HSEsol run on SrZrO3 (strontium zirconate) [Pnma], ε_[010] = -0.75%, uniaxial finished: calculated band-gap energy = 5.3 eV
vdW-DF-C09 run on K2NiF4-type barium orthostannate, biaxially strained by -2.4% in the (001) plane (remark: without LO-TO splitting) finished: ω_max(Γ) = 713 cm-1
DFT-PBEsol run on HfSiO4 [Cmmm] finished: volume = 10 Å3/atom; vs measured: HfSiO4 (I41/amd): volume 10.73 Å³/atom (diffraction)
PBE+D4 run on NaTl [Fd-3m], +2% biaxial strain in the (110) plane finished: volume = 28 Å3/atom; vs measured: unstrained NaTl (Fd-3m): volume 25.97 Å³/atom (diffraction)
DFT-r2SCAN run on C15 Be2Cu, at 9 GPa finished: a-axis length = 5.853 Å, density = 5.406 g/cm3, mean nearest-neighbour distance = 2.188 Å, mean distance between the copper site and the 16 closest atoms = 2.453 Å; vs measured: Be2Cu (MgCu2 type, Fd-3m) at ambient pressure: a = 5.899 Å (Be-rich)
DFT-PBE run on BaSrHf2O6 [Pmm2] finished: volume = 15 Å3/atom
DFT-r2SCAN run on MgZnSn2O6 [R3] finished: direction-averaged hole mass mh (harmonic mean) = 2.076 m₀
DFT-PBE run on CoCuAl2 [R3m], +3% (10-10) biaxial strain, out-of-plane dimension fixed finished: DOS within ~0.2 eV of EF = 0.774 states/eV per atom, ⟨vF⟩ = 3.077 10⁵ m/s, DOS spin polarization near EF = -48.08 %, maximum spin magnetic moment on a single atom = 1.241 μ_B, E_strain = 17.34 meV per atom, ⟨σ∥⟩ (tension positive) = 6.558 GPa